DFT results

Ba$_2$CaTaO$_6$ [C2/m, No. 12] by PBEsol => electronic density of states near the Fermi level (within about 0.2 eV) 0.977 states/eV per atom, Voigt–Reuss–Hill shear modulus 40.77 GPa, VRH Young's modulus 109.1 GPa, ν$_{VRH}$ 0.338, longitudinal sound velocity v$_l$ (polycrystalline) 5.050 km s⁻¹, polycrystalline transverse sound velocity 2.498 km s⁻¹
Sr$_2$NiAuP$_2$ [P$\bar{6}$m2, No. 187] by PBEsol => electronic density of states near the Fermi level (within about 0.2 eV) 0.419 states/eV per atom, Voigt–Reuss–Hill shear modulus 40.36 GPa, VRH Young's modulus 103.5 GPa, stiffness matrix element C11 162.1 GPa, stiffness matrix element C12 80.11 GPa, stiffness matrix element C13 38.72 GPa
HfRhNiCu [Pmmm, No. 47] by r2SCAN => unit-cell parameter a 3.596 angstrom, unit-cell parameter b 3.886 angstrom, length of lattice vector c 3.952 angstrom, theoretical density 12.14 g cm⁻³, avg. NN distance r$_{NN}$ 2.647 angstrom, shortest Cu nearest-neighbour distance 2.647 angstrom
B1 lead selenide, -0.5% biaxial strain in the (110) plane by GFN1-xTB (tight binding) => atomic volume 25.8 A^3/atom [expt.: unstrained PbSe (Fm-3m): volume 28.71 Å³/atom (diffraction)]
PtIn [R$\bar{3}$m, No. 166] by PET-OMAD-S (machine-learned potential) => atomic volume 17.4 A^3/atom
NbPt$_2$ [Immm, No. 71], +3% uniaxial strain along [010] by optB88-vdW (remark: without LO-TO splitting) => top zone-centre optical mode 177 1/cm
Heusler Co$_2$MnGa [Fm$\bar{3}$m, No. 225], +1.5% uniaxial strain along [111] by WC => net magnetization 1.02 μB/atom [expt.: unstrained Co2MnGa (cubic Heusler, Fm-3m): saturation moment per atom 1.01 μB]
MgZn3S3Se [Amm2], -1% biaxial strain in the (001) plane by PBEsol (remark: without LO-TO splitting) => top zone-centre optical mode 355 1/cm